Calculated properties

Calculations on Mn3Sn2O9 in Cc, monoclinic with r2SCAN yield a magnetic moment of 0.64 μB/atom. Calculations on WAl2 in Cmmm, orthorhombic (using the TiAl2 cell parameters) with PBEsol yield a mean distance to the nearest neighbour of 2.755 Å and a mean distance from the W site to its 12 nearest neighbours of 2.801 Å. With r2SCAN, we obtain for RuCoPtAg in Pmmm, orthorhombic (under an applied pressure of 4.5 GPa) a calculated band gap of 0.00 eV. With PET-OMAD-S (machine-learned potential), we obtain for Au3AgSn4 in R3 a lowest optical phonon at the zone centre (negative if imaginary) of 23.75 cm⁻¹. Measurements on WS2 (P63/mmc) find a band gap of 1.4 eV (layered van der Waals crystal, 300 K, ionic liquid-gated ambipolar transistor transfer curves). Calculations on WS2 in P63/mmc with GW (G0W0 from PBE) yield a calculated band gap of 1.37 eV. With PBE, we obtain for a 2D sheet of AuInS2 (remark: without LO-TO splitting) a highest zone-center phonon of 273 cm-1. With PBEsol, we obtain for Ce3Al in P63/mmc a magnetic moment of 0.31 μB/atom. Calculations on LiSbS2 in R-3m, rhombohedral with GW (G0W0 from PBEsol) yield a calculated band gap of 1.41 eV. Experimentally, Fe0.5Ni0.5 (alloy, Fm-3m) has an ordered moment of 2.54 μB (single crystal, for Fe, 300 K, disordered, neutron scattering). With LDA, we obtain for L10 NiFe (input structure: Cmmm, No. 65) a density of states within about 0.2 eV of the Fermi level of 0.674 states/eV per atom, a mean Fermi velocity of 4.305 10⁵ m/s, a spin polarisation near the Fermi level of -12.27 %, a largest spin moment on one atom of 2.410 μB and an energy relative to the P4mm structure of -21.35 meV/atom. Calculations on WNbVSi6 in P2, monoclinic (uniaxial strain ∥ [001]: -2.4%, transverse dimensions constant) with SevenNet-l3i5 (machine-learned potential) yield an energy relative to the unstrained cell of 7.182 meV/atom and a uniaxial stress, positive in tension of -7.216 GPa. With PBE, we obtain for Sn2BiNbO6 in P4/mmm, tetragonal a density of states within about 0.2 eV of the Fermi level of 0.204 states/eV per atom. As measured, HgGa2Se4 (I-4) has a band gap of 1.95 eV (defect chalcopyrite, 298 K). Calculations on defect chalcopyrite mercury selenogallate in I-4, tetragonal with HSE06@PBE yield a calculated band gap of 1.77 eV. With HSEsol, we obtain for Al6As5Sb in Cm, monoclinic a calculated smallest direct gap of 1.766 eV. With MS2, we obtain for ordered Cd0.5Zn0.5Te in P-4m2, tetragonal (+1.6% uniaxial deformation along [001]) an electron effective mass of 0.09 m_e. Calculations on GeSc2Se2Te2 in I-4m2, tetragonal with PBE yield a volume of 26.3 Å³/atom. Calculations on AuInSn3 in Cc, monoclinic with PBE yield a density of states within about 0.2 eV of the Fermi level of 0.433 states/eV per atom.